First-principles data

We ran r2SCAN on Hf2Cu2GeSiSb2 in P-4m2 and found that its mean atomic volume is 18.3 Å3/atom.

We ran r2SCAN on Cu$_4$Hg$_2$Si$_2$S$_4$Te$_3$Se in #1 and found that its mean atomic volume is 22.7 Å3/atom.

When hexagonal close-packed Ni is calculated with EAM (force field), the mean atomic volume is 10.7 Å3/atom. In experiments on Ni (Fm-3m), the volume is 10.94 Å³/atom (diffraction).

We ran HSE06 on RbCdBiBr$_6$ in #149 and found that its mean atomic volume is 39.7 Å3/atom.

When Ba$_8$SnGe$_3$P$_8$ in #1 is calculated with PBEsol, the mean atomic volume is 29.3 Å3/atom.

When Th$_2$S$_2$SeH$_2$ in #166 is calculated with r2SCAN+D3(BJ), the mean atomic volume is 20.5 Å3/atom.

When Zr$_2$Te$_5$S in #6 is calculated with LDA, the mean atomic volume is 26.3 Å3/atom.

When SrMg2O3 in Immm is calculated with MACE-MPA-0 (machine-learned potential), the mean atomic volume is 12.6 Å3/atom.

We ran SevenNet-0 (machine-learned potential) on MgIn$_6$Sn$_2$ in #164 (remark: doubtful: it relaxed to a cell whose proportions differ from the given one's by over 8%) and found that its mean atomic volume is 26.9 Å3/atom.

When Ge$_5$Si$_4$C in #160 is calculated with r2SCAN, the mean atomic volume is 19.4 Å3/atom.

We ran r2SCAN on YbPd$_4$Pt in #65 and found that its mean atomic volume is 17.7 Å3/atom.

When Sr2CuSO2 in Immm is calculated with MACE-MPA-0 (machine-learned potential), the mean atomic volume is 18.4 Å3/atom.